First-principles data

[PBE] AuCo3 [Pm-3m]: atomic volume = 12.7 A^3/atom
[LDA] VTaF [Cm] (remark: without LO-TO splitting): highest optical phonon frequency at Γ = 420 cm-1
[HSE03] Ag4TiS4 [I-42m]: calculated smallest direct gap = 2.427 eV
[LDA] PbBr2 [P3m1], ultrathin sheet, 4-layer stack (remark: doubtful): VBM depth below vacuum = 6.93 eV
[PW91] RbC2N3(100) surface [Pbcm], 8.6 Å thick layer (remark: doubtful: it includes the strain energy of another functional's geometry): γ_surf = 0.14 J m-2
[PBEsol] GaAl5In2As5N3 [Pm]: density of electronic states g(E) within roughly 0.4 eV on either side of the Fermi level = 0.087 states/eV per atom, mixing energy relative to In2Ga6As5N3 and In2Al6As5N3 in the Pm structure = -0.583 meV atom⁻¹
[r2SCAN] rhombohedral Sb2Te3, ultrathin sheet, 2-layer stack: EA = 4.22 eV
[LDA] Zr2S2SeTe [Pm], sheet, 1 layer: vacuum work function = 5.18 eV
[r2SCAN] MgTa2O6 [P42/mnm] (remark: doubtful: it includes the strain energy of another functional's geometry): formation energy from the elements = -3.17 eV atom⁻¹
[PBEsol] ordered Ge0.375Sn0.25Si0.375 [Cm]: mixing energy relative to Ge3Si5 and Ge3Sn5 in the Cm structure = 49.95 meV atom⁻¹
[PBE] Al6As5Sb [P3m1], Ge substituting for As (site 2 of 5), 20% Ge: cell length a = 4.078 Å, cell parameter along the c axis = 20.58 Å, average distance from the dopant site to its 4 nearest neighbors = 2.524 Å, atomic volume change ΔΩ/Ω_0 = 0.472 %
[HSE06] Sc2Ge2S5 [P-3m1]: calculated smallest direct gap = 1.367 eV
[LDA] CdO [Fm-3m], neutral Cd vacancy, 32-atom cell: total magnetization of the cell = 2.05 Bohr magnetons, highest spin moment of any atom = 0.152 Bohr magnetons
[PBE] WCoP [Pnma], Ni replacing Co, on 1 of 8 sublattice sites: substitution energy = 0.39 eV
[vdW-DF] Ge2BiSbS5 [R3m], neutral Li interstitial, supercell size: 36 atoms: calculated energy of the lowest unoccupied state relative to the highest occupied state = 0.000 eV
[MACE-MPA-0+D3(BJ) (machine-learned potential)] α-HgI2 [P42/nmc], ultrathin sheet, 2-layer stack: cleavage energy E_cl = 0.20 J m-2
[PBE] ordered Mg0.5Zn0.5O(11-20) surface [R-3m], 6.0 Å thick layer (remark: doubtful: it includes the strain energy of another functional's geometry): γ_surf = 1.92 J m-2
[LDA] PtMoTe4 [P-6m2]: density of electronic states g(E) within roughly 0.4 eV on either side of the Fermi level = 0.499 states/eV per atom
[LDA] PbSn2Si5 [Pm]: mixing energy relative to SnSi3 and SnPb3 in the R3m structure = 71.42 meV atom⁻¹
[optB86b-vdW] MoSeS [C2/m], ultrathin sheet, layer number N = 1: calculated energy gap = 1.67 eV; vs lab value: MoSeS (P3m1): band gap 1.96 eV (film, 1 layer, 13 K, scanning tunnelling spectroscopy)
[rev-vdW-DF2] FeCuI4 [P2/m], ultrathin sheet, layer number N = 1: calculated energy gap = 0.00 eV
[PBEsol] Mg3H2Cl4 [I4/mmm] (remark: doubtful): electron effective mass = 0.65 m₀
[MACE-MPA-0+D3(BJ) (machine-learned potential)] Zn2MgO3 [Cmc21], neutral Zn-on-Mg antisite, supercell size: 24 atoms, reference: pure elements: formation energy E_f = 2.57 eV
[MACE-MPA-0 (machine-learned potential)] SnBi2PbO6 [R3], La replacing Bi (site 2 of 2), on 1 of 8 sublattice sites: substitution energy = -5.72 eV
[r2SCAN] ReW3O12 [P4/mmm], H replacing O (site 2 of 5), on 1 of 24 sublattice sites: density of electronic states g(E) within roughly 0.4 eV on either side of the Fermi level = 0.151 states/eV per atom
[r²SCAN+D3(BJ)] 2H-WSSe [P63mc], ultrathin sheet, 3-layer stack (remark: doubtful): EA = 3.43 eV
[SCAN] δ-Ni2Al3, neutral Al vacancy (6-fold site), 30-atom simulation cell, Ni-rich chemical potentials (remark: doubtful: it includes the strain energy of another functional's geometry): formation energy E_f = 2.40 eV
[PET-MAD-S 1.6 (machine-learned potential)] InSb: ω_max(Γ) of the simulation cell = 175.4 cm-1
[PBE] MgCdZn2O4 [P2/m] (remark: doubtful): orientationally averaged effective hole mass (harmonic average) = 0.702 m₀
[PBEsol] In3Al5P2As2Sb4 [Cm]: electron effective mass = 0.12 m₀
[HSE06@PBE] ordered Sn0.25Si0.75C(11-20) surface [P3m1], 8.0 Å thick layer: VBM depth below vacuum = 5.46 eV
[PBEsol] ordered MoSe0.5Te1.5 [Pm], ultrathin sheet, layer number N = 1 (remark: doubtful): vacuum work function = 4.90 eV